DFT results

| formula | symmetry | case | functional | remark | result | observed |
|---|---|---|---|---|---|---|
| M'-yttrium tantalate | P2/c | point defect Pb_Y, 1 out of 4 | GGA-PBEsol | - | computed largest spacing between adjacent energy levels near the Fermi level 2.552 eV; computed energy separation between the highest filled and lowest empty states 0.000 eV | YTaO4 (P2/c): optical gap 5.1 eV (at an unstated temperature, from absorption and luminescence, on a powder) |
| Ga8PAs7 | I-42m | Sn substituting for Ga (next to 3 As and 1 P), 1 in 16 | DFT-LDA | - | computed largest spacing between adjacent energy levels near the Fermi level 0.238 eV; computed energy separation between the highest filled and lowest empty states 0.000 eV | - |
| rhombohedral graphite (carbon) | R-3m | point defect Cl_C, 3.12% Cl doping | B3PW91 | doubtful | computed largest spacing between adjacent energy levels near the Fermi level 0.598 eV; M_tot per cell 1 μ_B | undoped C (diamond, Fd-3m): band gap 5.4 eV (300 K) |
| Hf2Sn3S10 | P-3m1 | - | DD-PBE0+SOC | - | computed largest spacing between adjacent energy levels near the Fermi level 1.950 eV; computed energy separation between the highest filled and lowest empty states 1.950 eV | - |
| InSb (indium(III) antimonide) | P3m1 | point defect Bi_Sb, 1 out of 18 | HSE | - | computed largest spacing between adjacent energy levels near the Fermi level 0.216 eV; computed energy separation between the highest filled and lowest empty states 0.216 eV | undoped InSb (F-43m): band gap 0.16 eV |
| HgCoC4N4S4 | C2 | neutral point defect Co_i, periodic cell with 28 atoms | HISS | - | computed largest spacing between adjacent energy levels near the Fermi level 1.828 eV; computed energy separation between the highest filled and lowest empty states 1.828 eV; M_tot per cell 7 μ_B; highest spin moment of any atom 2.592 μ_B | - |
| Mg6TiO8 | Fm-3m | neutral H interstitial, 30-atom cell | HSE | - | computed largest spacing between adjacent energy levels near the Fermi level 3.938 eV; computed energy separation between the highest filled and lowest empty states 0.523 eV; M_tot per cell 1 μ_B; highest spin moment of any atom 0.844 μ_B | - |
| CaGe2O5 | P-1 | point defect Pt_Ca, 1 out of 4 | GW (G0W0 from HSE06) | - | computed largest spacing between adjacent energy levels near the Fermi level 3.655 eV; computed energy separation between the highest filled and lowest empty states 3.655 eV | - |
| PbCd5S3Te3 | Cm | - | HSE | - | computed largest spacing between adjacent energy levels near the Fermi level 1.677 eV; computed energy separation between the highest filled and lowest empty states 1.677 eV | - |
| MgCd4SeTe4 | Cm | point defect As_Te (site 3 of 4), 1 out of 12 | mBEEF | - | computed largest spacing between adjacent energy levels near the Fermi level 1.297 eV; computed energy separation between the highest filled and lowest empty states 0.000 eV | - |
| SrMnCr2O8 | P-3 | point defect Mo_Cr, 1 out of 6 | GGA-PBEsol | not the ground state; doubtful | computed largest spacing between adjacent energy levels near the Fermi level 0.933 eV | - |
| wurtzite-stannite CZGS | - | - | SG4 | - | computed largest spacing between adjacent energy levels near the Fermi level 0.610 eV; computed energy separation between the highest filled and lowest empty states 0.610 eV | band gap 2.04 eV (orthorhombic) |
| In2Ga2AlN5 | I-4m2 | - | OFR2 | - | computed largest spacing between adjacent energy levels near the Fermi level 0.828 eV; computed energy separation between the highest filled and lowest empty states 0.828 eV | - |
| SiO2 | Im-3m | - | DD-r2SCANH | - | computed largest spacing between adjacent energy levels near the Fermi level 10.95 eV; computed energy separation between the highest filled and lowest empty states 10.95 eV | SiO2 (amorphous, fused silica): band gap 9.0 eV (298 K) |
| Li2AgBiCl6 | R3 | neutral Cl vacancy (site 1 of 2), 30-atom cell | r2SCAN+D3(BJ) | - | computed largest spacing between adjacent energy levels near the Fermi level 1.190 eV; computed energy separation between the highest filled and lowest empty states 1.190 eV | - |
| ZB indium(III) phosphide | - | point defect Ta_In, 1 out of 16 | HSE | - | computed largest spacing between adjacent energy levels near the Fermi level 0.870 eV; computed energy separation between the highest filled and lowest empty states 0.629 eV; M_tot per cell 1.999 μ_B; highest spin moment of any atom 1.126 μ_B | undoped InP (cubic (-43m), F-43m): band gap 1.35 eV |
| Be3Zn4Te7 | R3m | neutral point defect V_Te (site 5 of 7), periodic cell with 42 atoms | HSE | - | computed largest spacing between adjacent energy levels near the Fermi level 1.517 eV; computed energy separation between the highest filled and lowest empty states 1.517 eV | - |
| Sc3GaN4 | Pmmm | - | HSE | - | computed largest spacing between adjacent energy levels near the Fermi level 1.474 eV; computed energy separation between the highest filled and lowest empty states 1.474 eV | - |
| Cd2STe | P3m1 | - | M06-2X | - | computed largest spacing between adjacent energy levels near the Fermi level 3.110 eV; computed energy separation between the highest filled and lowest empty states 3.110 eV | - |
| LiV3O8 | P21/m | - | GW (G0W0 from PBE) | - | computed largest spacing between adjacent energy levels near the Fermi level 3.152 eV; computed energy separation between the highest filled and lowest empty states 3.152 eV | - |
| Pb3Cd4S5Se2 | P1 | - | HSE | - | computed largest spacing between adjacent energy levels near the Fermi level 1.373 eV; computed energy separation between the highest filled and lowest empty states 1.373 eV | - |
| scheelite-type ScVO4 | I41/a | Na substituting for Sc, 1 in 4 | HSE | - | computed largest spacing between adjacent energy levels near the Fermi level 1.579 eV; computed energy separation between the highest filled and lowest empty states 1.483 eV; M_tot per cell 2 μ_B; highest spin moment of any atom 0.617 μ_B | undoped ScVO4 (I41/amd): optical gap 3.49 eV (77 K, lowest band of the luminescence excitation spectrum) |
| Rb2LiAlF6 | P-3m1 | - | r2SCAN+D3(BJ) | - | computed largest spacing between adjacent energy levels near the Fermi level 8.308 eV; computed energy separation between the highest filled and lowest empty states 8.308 eV | - |
| KCrS2O8 | P-3 | point defect F_O (4-fold site), 1 out of 24 | GW (G0W0 from r2SCAN) | - | computed largest spacing between adjacent energy levels near the Fermi level 2.841 eV | - |